Q: What does HSEsol give for orthorhombic perovskite NdO$_{3}$Sc?
A: The effective isotropic shear modulus μ is 93.2 GPa, the E (polycrystalline average) is 239 GPa, the aggregate Poisson's ratio is 0.284, the single-crystal elastic constant C11 is 306 GPa, the single-crystal elastic constant C12 is 123 GPa and the single-crystal elastic constant C13 is 140 GPa.

Measurements on CoTi (Pm-3m) find a shear modulus of 54 GPa, a Young's modulus of 143 GPa, a C11 of 203 GPa (rectangular parallelepiped resonance) and a C12 of 129 GPa (rectangular parallelepiped resonance).
Q: What does vdW-DF2 give for B2 CoTi [No. 221]?
A: The effective isotropic shear modulus μ is 58.2 GPa, the E (polycrystalline average) is 154 GPa, the aggregate Poisson's ratio is 0.328, the single-crystal elastic constant C11 is 227 GPa, the single-crystal elastic constant C12 is 111 GPa and the single-crystal elastic constant C13 is 111 GPa.

In the lab, EuS (Fm-3m) shows a C11 of 131 GPa (cubic, 77 K) and a C12 of 11 GPa (ultrasonic velocity).
Q: What does PBE+D3 give for rock-salt EuS [Fm-3m]?
A: The effective isotropic shear modulus μ is 42.8 GPa, the E (polycrystalline average) is 103 GPa, the aggregate Poisson's ratio is 0.201, the single-crystal elastic constant C11 is 158 GPa, the single-crystal elastic constant C12 is 6.8 GPa and the single-crystal elastic constant C13 is 6.8 GPa.

In the lab, BaSO4 (Pnma) shows a shear modulus of 23.8 GPa (barite), a Young's modulus of 57.8 GPa (barite, polycrystal, natural massive barite) and a Poisson's ratio of 0.32 (barite, isotropic polycrystal average).
Q: What does HSE give for BaSO4 [Pnma]?
A: The effective isotropic shear modulus μ is 15.7 GPa, the E (polycrystalline average) is 42.8 GPa, the aggregate Poisson's ratio is 0.367, the single-crystal elastic constant C11 is 88.3 GPa, the single-crystal elastic constant C12 is 44.3 GPa and the single-crystal elastic constant C13 is 35.2 GPa.

Q: What does r2SCAN+D3 give for galenobismutite (Bi$_{2}$PbS$_{4}$)?
A: The effective isotropic shear modulus μ is 20.8 GPa, the E (polycrystalline average) is 50.1 GPa, the aggregate Poisson's ratio is 0.204, the single-crystal elastic constant C11 is 31.2 GPa, the single-crystal elastic constant C12 is 26.9 GPa and the single-crystal elastic constant C13 is -2.5 GPa.

In experiments on Ca(OH)2 (P-3m1), the shear modulus is 21.2 GPa (single crystal, Brillouin scattering), the Young's modulus is 38 GPa, the Poisson's ratio is 0.23 (single crystal, Brillouin scattering), the C11 is 102 GPa (portlandite, single crystal, Brillouin spectroscopy), the C12 is 32 GPa (portlandite, single crystal, Brillouin spectroscopy) and the C13 is 8.4 GPa (portlandite, single crystal, Brillouin spectroscopy).
Task: estimate the BEEF-vdW result for Ca(OH)2 [P-3m1].
Answer: effective isotropic shear modulus μ 16.9 GPa, E (polycrystalline average) 40.9 GPa, aggregate Poisson's ratio 0.213, single-crystal elastic constant C11 91.1 GPa, single-crystal elastic constant C12 25.9 GPa and single-crystal elastic constant C13 4.8 GPa

In the lab, Na (Im-3m) shows a shear modulus of 2.53 GPa, a Young's modulus of 6.8 GPa (bcc), a Poisson's ratio of 0.342 (bcc), a C11 of 7.4 GPa (single crystal, 293 K) and a C12 of 6.25 GPa (single crystal, 298 K).
Task: estimate the GGA-PBE result for body-centered cubic Na.
Answer: effective isotropic shear modulus μ 2.77 GPa, E (polycrystalline average) 7.44 GPa, aggregate Poisson's ratio 0.342, single-crystal elastic constant C11 8.8 GPa, single-crystal elastic constant C12 7.3 GPa and single-crystal elastic constant C13 7.3 GPa

Q: What does r²SCAN give for α-BiB3O6 [C2]?
A: The effective isotropic shear modulus μ is 31.8 GPa, the E (polycrystalline average) is 79.1 GPa, the aggregate Poisson's ratio is 0.245, the single-crystal elastic constant C11 is 215 GPa, the single-crystal elastic constant C12 is 67.3 GPa and the single-crystal elastic constant C13 is 66.3 GPa.

Measurements on NbSe3 (P21/m) find a Young's modulus of 250 GPa (298 K, along chain axis, vibrating reed).
Q: What does vdW-DF2 give for NbSe$_{3}$ [No. 11]?
A: The effective isotropic shear modulus μ is 16.7 GPa, the E (polycrystalline average) is 42.8 GPa, the aggregate Poisson's ratio is 0.278, the single-crystal elastic constant C11 is 38.9 GPa, the single-crystal elastic constant C12 is 14.2 GPa and the single-crystal elastic constant C13 is 20.1 GPa.

Task: estimate the AM05 result for BrFPb [No. 129].
Answer: effective isotropic shear modulus μ 12.1 GPa, E (polycrystalline average) 30.9 GPa, aggregate Poisson's ratio 0.276, single-crystal elastic constant C11 70.3 GPa, single-crystal elastic constant C12 34.6 GPa and single-crystal elastic constant C13 23.1 GPa

Task: estimate the rVV10 result for spinel Cr$_{2}$S$_{4}$Zn [No. 227].
Answer: effective isotropic shear modulus μ 39.8 GPa, E (polycrystalline average) 104 GPa, aggregate Poisson's ratio 0.303, single-crystal elastic constant C11 131 GPa, single-crystal elastic constant C12 66.7 GPa and single-crystal elastic constant C13 66.7 GPa

In the lab, ZnS (P63mc) shows a shear modulus of 33.3 GPa (single crystal), a Young's modulus of 87.3 GPa (single crystal), a Poisson's ratio of 0.31 (single crystal), a C11 of 122 GPa (single crystal, ultrasonic), a C12 of 59 GPa (single crystal, ultrasonic) and a C13 of 50.9 GPa.
Task: estimate the GGA-PBEsol result for wurtzite ZnS [P63mc].
Answer: effective isotropic shear modulus μ 34.1 GPa, E (polycrystalline average) 89.4 GPa, aggregate Poisson's ratio 0.310, single-crystal elastic constant C11 126 GPa, single-crystal elastic constant C12 59.6 GPa and single-crystal elastic constant C13 46.3 GPa

Measurements on CaFeO6Si2 (C2/c) find a shear modulus of 61 GPa (hedenbergite).
Task: estimate the r2SCAN+rVV10 result for clinopyroxene CaFeO$_{6}$Si$_{2}$.
Answer: effective isotropic shear modulus μ 58.9 GPa, E (polycrystalline average) 153 GPa, aggregate Poisson's ratio 0.297, single-crystal elastic constant C11 228 GPa, single-crystal elastic constant C12 97.8 GPa and single-crystal elastic constant C13 74.9 GPa

As measured, Ca (Fm-3m) has a shear modulus of 7.85 GPa (fcc (A1)), a Young's modulus of 19.6 GPa (α (Cu type, fcc), 348 K), a Poisson's ratio of 0.3 (polycrystal, 298 K), a C11 of 27 GPa and a C12 of 18.22 GPa (inelastic neutron scattering).
Q: What does r2SCANh give for alpha-Ca?
A: The effective isotropic shear modulus μ is 10.1 GPa, the E (polycrystalline average) is 25.5 GPa, the aggregate Poisson's ratio is 0.259, the single-crystal elastic constant C11 is 23.3 GPa, the single-crystal elastic constant C12 is 14.8 GPa and the single-crystal elastic constant C13 is 14.8 GPa.

In the lab, W (Im-3m) shows a shear modulus of 161 GPa (approximate value), a Young's modulus of 415 GPa (293 K), a Poisson's ratio of 0.28 (polycrystal, 295 K), a C11 of 515 GPa (bcc, 298 K) and a C12 of 198 GPa (bcc, single crystal, 298 K).
Task: estimate the PBE0 result for W [No. 229].
Answer: effective isotropic shear modulus μ 187 GPa, E (polycrystalline average) 474 GPa, aggregate Poisson's ratio 0.266, single-crystal elastic constant C11 597 GPa, single-crystal elastic constant C12 208 GPa and single-crystal elastic constant C13 208 GPa

As measured, AgBiCl6Cs2 (Fm-3m) has a C11 of 42.8 GPa (single crystal, 293 K, Brillouin light scattering) and a C12 of 21.2 GPa (single crystal, 293 K, Brillouin light scattering).
Task: estimate the LAK result for AgBiCl$_{6}$Cs$_{2}$ double perovskite.
Answer: effective isotropic shear modulus μ 10.0 GPa, E (polycrystalline average) 27.0 GPa, aggregate Poisson's ratio 0.347, single-crystal elastic constant C11 49.5 GPa, single-crystal elastic constant C12 19.4 GPa and single-crystal elastic constant C13 19.4 GPa

Measurements on AlGdO3 (Pnma) find a shear modulus of 120 GPa (perovskite, isotropic aggregate).
Q: What does BEEF-vdW give for AlGdO$_{3}$ perovskite [No. 62]?
A: The effective isotropic shear modulus μ is 109 GPa, the E (polycrystalline average) is 273 GPa, the aggregate Poisson's ratio is 0.249, the single-crystal elastic constant C11 is 275 GPa, the single-crystal elastic constant C12 is 116 GPa and the single-crystal elastic constant C13 is 103 GPa.

Experimentally, BaO (Fm-3m) has a shear modulus of 36.7 GPa, a Poisson's ratio of 0.282 (rock salt, 280 K, adiabatic, Hill average of single-crystal constants, ultrasonic pulse), a C11 of 126.1 GPa (experimental value quoted from Madelung's handbook) and a C12 of 48.1 GPa (single crystal, 293 K, ultrasonic).
Q: What does LAK give for rock-salt BaO?
A: The effective isotropic shear modulus μ is 37.3 GPa, the E (polycrystalline average) is 95.7 GPa, the aggregate Poisson's ratio is 0.284, the single-crystal elastic constant C11 is 127 GPa, the single-crystal elastic constant C12 is 47.7 GPa and the single-crystal elastic constant C13 is 47.7 GPa.

Experiment gives Al2Cu (I4/mcm) a shear modulus of 41.4 GPa (4.2 K, ultrasonic pulse-echo), a Young's modulus of 105 GPa (body-centred tetragonal) and a Poisson's ratio of 0.34.
Task: estimate the GGA-PBE result for θ-Al$_{2}$Cu.
Answer: effective isotropic shear modulus μ 38.6 GPa, E (polycrystalline average) 103 GPa, aggregate Poisson's ratio 0.329, single-crystal elastic constant C11 172 GPa, single-crystal elastic constant C12 72.9 GPa and single-crystal elastic constant C13 59.9 GPa

In experiments on Co3O4 (Fd-3m), the shear modulus is 83.7 GPa (polycrystal, 295 K, resonant ultrasound spectroscopy), the Young's modulus is 219 GPa (polycrystal, 295 K, resonant ultrasound spectroscopy) and the Poisson's ratio is 0.308 (polycrystal, 295 K, resonant ultrasound spectroscopy).
Q: What does vdW-DF2 give for Co3O4 [Fd-3m]?
A: The effective isotropic shear modulus μ is 81.2 GPa, the E (polycrystalline average) is 212 GPa, the aggregate Poisson's ratio is 0.304, the single-crystal elastic constant C11 is 266 GPa, the single-crystal elastic constant C12 is 136 GPa and the single-crystal elastic constant C13 is 136 GPa.

As measured, O2Sn (P42/mnm) has a shear modulus of 101.7 GPa, a Young's modulus of 263 GPa (298 K), a Poisson's ratio of 0.29 (single crystal, Voigt-Reuss-Hill average of ultrasonic elastic constants), a C11 of 261.7 GPa (single crystal), a C12 of 177.2 GPa (single crystal) and a C13 of 155.5 GPa (single crystal).
Task: estimate the PBE0 result for rutile O$_{2}$Sn [No. 136].
Answer: effective isotropic shear modulus μ 101 GPa, E (polycrystalline average) 262 GPa, aggregate Poisson's ratio 0.294, single-crystal elastic constant C11 260 GPa, single-crystal elastic constant C12 176 GPa and single-crystal elastic constant C13 157 GPa

Task: estimate the r2SCAN+D3 result for AgAuTe$_{4}$ [No. 13].
Answer: effective isotropic shear modulus μ 20.9 GPa, E (polycrystalline average) 52.3 GPa, aggregate Poisson's ratio 0.253, single-crystal elastic constant C11 64.0 GPa, single-crystal elastic constant C12 26.7 GPa and single-crystal elastic constant C13 23.5 GPa

In experiments on CaO4W (I41/a), the shear modulus is 37.41 GPa (tetragonal, 293 K, Hill average of single-crystal elastic constants), the Young's modulus is 96 GPa, the Poisson's ratio is 0.299 (tetragonal, 293 K, Hill average of measured adiabatic single-crystal elastic constants), the C11 is 143 GPa (single crystal, 293 K), the C12 is 55.4 GPa (single crystal, 293 K) and the C13 is 50.4 GPa (single crystal, 293 K).
Task: estimate the r2SCAN+rVV10 result for CaO$_{4}$W [No. 88].
Answer: effective isotropic shear modulus μ 39.4 GPa, E (polycrystalline average) 103 GPa, aggregate Poisson's ratio 0.308, single-crystal elastic constant C11 161 GPa, single-crystal elastic constant C12 73.0 GPa and single-crystal elastic constant C13 50.1 GPa

Experiment gives RbCaF3 (Pm-3m) a shear modulus of 27.28 GPa (cubic perovskite, 298 K, Hill average of measured single-crystal elastic constants, ultrasonic pulse) and a Poisson's ratio of 0.27 (perovskite, 298 K, Hill average of measured single-crystal constants, ultrasonic pulse).
Task: estimate the revPBE result for RbCaF3 [Pm-3m].
Answer: effective isotropic shear modulus μ 23.9 GPa, E (polycrystalline average) 60.0 GPa, aggregate Poisson's ratio 0.254, single-crystal elastic constant C11 83.2 GPa, single-crystal elastic constant C12 19.4 GPa and single-crystal elastic constant C13 19.4 GPa